Simulation summary

Formula	Symmetry	Case	Method	Remark	Result	experimental value
O$_9$TeW$_2$	Imma, No. 74	Imma order with 67% unlike pairs	GGA-PBE	-	electron effective mass 0.52 mₑ	-
HfNbS$_4$	-	sheet, +2.4% uniaxial strain along a shortest lattice vector	GGA-PBE	-	work function 5.41 eV	-
ordered Ni$_3$Ge$_{0.5}$Si$_{0.5}$	P4/mmm, No. 123	+2% biaxial strain in the (001) plane	GGA-PBEsol	-	a 3.564 Å; lattice constant c 6.839 Å; D$_{calc}$ 8.658 g/cm3; average nearest-neighbour interatomic distance 2.454 Å; min. Si–1NN distance 2.438 Å; longest Si bond length in the first coordination shell 2.520 Å	-
CuAl3	I4/mmm	-	r²SCAN	-	mean density of states in a window of roughly ±0.2 eV centred on E$_F$ 0.323 states/eV per atom; mean carrier speed at the Fermi energy 13.18 10⁵ m/s	-
AuLa$_4$LiO$_8$	Cmmm, No. 65	+4.5% uniaxial strain along [001]	r2SCAN+D3(BJ)	doubtful	hole effective mass m$_h$* harmonically averaged over directions 3.756 mₑ	-
AgAlO$_2$	I4mm, No. 107	at 8 GPa	LDA	-	mean density of states in a window of roughly ±0.2 eV centred on E$_F$ 0.217 states/eV per atom; mean carrier speed at the Fermi energy 3.231 10⁵ m/s	-
Hf3NbO8	Pmm2	-0.75% uniaxial strain along [001]	GGA-PBE	-	volume 11.1 Å^3/atom	-
inverse Heusler Fe$_2$NiSi	-	at 20 GPa	GGA-PBE	-	total magnetic moment per atom 1.09 μB/atom	Fe2NiSi (inverse Heusler, Hg2CuTi type, F-43m) at ambient pressure: saturation moment per atom = 1.025 μB (SQUID magnetometry)
FeW	Cmmm, No. 65	-	GGA-PBEsol	-	formation energy from the elements 0.13 eV/atom	-
monoclinic O$_2$Zr	P2$_1$/c, No. 14	+2% uniaxial strain along [001]	GGA-PBEsol	-	electron effective mass 1.74 mₑ	-
CdMg$_4$O$_6$Zn	Pm, No. 6	+1% biaxial strain in the (001) plane	GGA-PBEsol	-	electron effective mass 0.27 mₑ	-
ordered AlSe$_{0.75}$S$_{0.25}$	P3m1, No. 156	-	LDA	-	lowest zone-center optical phonon frequency (negative if imaginary) 21.52 1/cm	-
wurtzite ILi	-	-	GGA-PBE	-	lowest zone-center optical phonon frequency (negative if imaginary) 32.07 1/cm; mean clamped-ion dielectric constant 3.155; n$_{avg}$ (long-wavelength limit, mean over directions) 1.776; refractive index difference n$_e$ − n$_o$ 0.011	ILi (Fm-3m): electronic permittivity = 3.8 (tabulated), refractive index = 1.955 (at 589 nm, 298 K)
Au$_3$InSn$_4$	P$\bar{3}$m1, No. 164	-0.75% biaxial strain in the (11-20) plane	GGA-PBEsol	-	out-of-plane strain ε$_⊥$ for the (11$\bar{2}$0) orientation 0.952 %	-
ordered In$_{0.5}$Al$_{0.5}$Tl$_2$Sb$_3$	Cm, No. 8	-	GGA-PBE	-	D$_{calc}$ 6.322 g/cm3; average nearest-neighbour interatomic distance 2.842 Å; a 15.62 Å; unit-cell parameter b 4.711 Å; lattice constant c 13.34 Å; conventional unit cell angle β 115.3 degrees	-
ordered W$_{0.5}$Mo$_{0.5}$SSe	P3m1, No. 156	-	rev-vdW-DF2	-	C$_{33}$ 52.89 GPa; C$_{44}$ 17.58 GPa; Poisson's ratio (Voigt–Reuss–Hill average) 0.208	-